{"compound": "HfZrO4", "space_group": "P21", "method": "DFT (PBEsol)", "calculated lowest direct bandgap [eV]": 3.747}
{"compound": "AlBN₂", "space_group": "P4̄m2", "method": "PET-OMat-S (machine-learned potential)", "cell volume per atom [Å³ per atom]": 8}
{"compound": "AlTh₂", "system": "(101) surface slab, approximately 9 Å thick", "method": "DFT (PBEsol)", "a [Å]": 6.072, "unit-cell edge length b [Å]": 6.072, "mean nearest-neighbour distance [Å]": 3.029, "thickness between the outermost atoms [Å]": 7.226}
{"compound": "HfTiIr2Si4", "space_group": "Pm", "system": "neutral Si vacancy (site 3 of 4), 32-atom cell, from the pure elements", "method": "DFT (PBEsol)", "energy of formation [eV]": -0.4}
{"compound": "CoAg", "system": "(11-20) film, about 8 Å thick, with Al for the outermost Ag", "method": "RPBE", "workfunction [eV]": 4.2}
{"compound": "Sr₂H₃I", "space_group": "P3̄m1", "method": "PBE+D3", "calculated largest spacing between adjacent energy levels near the Fermi level [eV]": 2.057, "calculated energy gap between occupied and unoccupied states [eV]": 2.057}
{"compound": "ordered Hf₀.₂₅Ti₀.₇₅Si₂", "space_group": "Amm2", "system": "In on the Si site (In_Si) (next to 2 Hf, 6 Si and 4 Ti), 12.5% In doping", "method": "DFT (PBE)", "a [Å]": 7.408, "unit-cell edge length b [Å]": 3.617, "length of lattice vector c [Å]": 14.08, "avg. dopant–NN distance (12 neighbors) [Å]": 2.912, "ΔV/V (per-atom volumes) [%]": 5.654}
{"compound": "ordered Al₀.₇₅In₀.₂₅P₀.₂₅As₀.₇₅", "space_group": "Amm2", "method": "PW91", "cell volume per atom [Å³ per atom]": 24}
{"compound": "tistarite (Ti₂O₃)", "system": "(0001)-oriented surface, 7.0-Å-thick slab", "method": "DFT-LDA", "workfunction [eV]": 3.4, "experimental value": "Ti2O3 (R-3c): work function 3.9 eV (single crystal, (10-12) face, UHV cleaved)"}
{"compound": "TaNO", "space_group": "C2/m", "system": "(100) surface, 12.4 Å film", "method": "DFT-LDA", "calculated band gap [eV]": 2.1, "experimental value": "bulk TaNO (C2/m): optical gap 2.15 eV (roughly, at an unstated temperature)"}
{"compound": "In5P4Sb", "space_group": "I-4m2", "system": "(100) surface, 8.5 Å film", "method": "optB88-vdW", "remark": "doubtful: it includes the strain energy of another functional's geometry", "specific surface energy [J/m2]": 0.6}
{"compound": "2H-WSSe", "system": "ultrathin sheet, layer count 3", "method": "DFT (PBE)", "remark": "doubtful", "EA [eV]": 5.2}
{"compound": "ordered In₀.₅Ga₀.₂₅Al₀.₂₅Sb₀.₇₅As₀.₂₅", "space_group": "Pmm2", "method": "PET-OMat-S (machine-learned potential)", "aggregate compressional wave velocity VP [km/s]": 3.860, "isotropic aggregate VS [km/s]": 2.164, "θD from elastic constants [K]": 227.0}
{"compound": "(010)-oriented ordered Ta₀.₄Nb₀.₆N surface", "space_group": "Amm2", "system": "7.4-Å-thick slab", "method": "WC", "remark": "doubtful: it includes the strain energy of another functional's geometry", "specific surface energy [J/m2]": 3.5}
{"compound": "14H-CdI₂", "space_group": "P3m1", "system": "ultrathin sheet, thickness 1 layer", "method": "HSE06@PBE", "EA [eV]": 3.6}
{"compound": "(112̄0)-oriented hR6-CaSi₂ surface", "system": "9.7-Å-thick slab", "method": "PBE+D3", "DOS within ~0.2 eV of EF [states/eV per atom]": 0.338}